Crystal, Space group, Case, Method, Remark, Result, experiment
CoPt2Al4, R-3m, -, DFT (r2SCAN), without LO-TO splitting, ω_max(Γ) 350 cm-1, -
Fe3Ir3CrV, P-6m2, -, MACE-MPA-0 (machine-learned potential), -, K_0 183 GPa, -
RbKLiP, P63mc, -, PET-OMat-S (machine-learned potential), -, K_0 10 GPa, -
GaSiCN, P3m1, -, PET-OMAD-S (machine-learned potential), -, volume 10.8 Å3/atom, -
HfSn2Te6, P-3m1, -, r²SCAN+D3(BJ), without LO-TO splitting, ω_max(Γ) 195 cm-1, -
ZnRhSr, P-6m2, -, DFT (PBEsol), -, resistivity ρ at 300 K 8.5 μΩ-cm, -
lithium fluorosulfate, C2/m, +1.5% biaxial strain in the (001) plane, r²SCAN+D3(BJ), -, calculated VBM–CBM gap 6.85 eV, -
Sn3GeSe8, C2, -, DFT (PBEsol), doubtful, static ε_r 13.7, -
Ir4Al3Sc, Im-3m, -, DFT (PBEsol), -, ρ_calc 13.23 g/cm3; average nearest-neighbor distance 2.632 Å; unit-cell parameter a 6.079 Å; average distance between Sc and its 8 nearest neighbours 2.632 Å; average distance between Al and its 8 nearest neighbours 2.632 Å, -
Rb2SF4Cl2, I4/m, -, DFT (PBEsol), -, "ρ_calc 2.682 g/cm3; average nearest-neighbor distance 2.169 Å; unit-cell parameter a 6.834 Å; unit-cell parameter c 9.276 Å; ⟨d_NN⟩ (Rb site, 4-fold coordination) 2.814 Å", -
Pt3TeO2Se3, Cm, -, DFT (PBEsol), doubtful: the gap is so narrow that the bands may be inverted, m_e* 0.56 m_0, -
InGa3N4, Amm2, -2% biaxial strain in the (001) plane, GFN1-xTB (tight binding), -, strain energy per atom 4.472 meV atom⁻¹; ⟨σ_∥⟩ (tension positive) -2.648 GPa, -
CsInSe2, I-4m2, -, SG4, without LO-TO splitting, ω_max(Γ) 217 cm-1, -
MgAl2O4 spinel, Fd-3m, -, r²SCAN+D3(BJ)-ATM, -, volume 9.4 Å3/atom, volume = 9.42 Å³/atom (diffraction)
Zn2ScSbO6, R3, +1.2% uniaxial strain along [0001], DD-RSH-CAM, -, calculated smallest direct gap 5.902 eV, -
Ni2Cr, P6_3/mmc, -, DFT (PBEsol), -, density of states within about 0.2 eV of the Fermi energy 1.630 states/eV per atom, -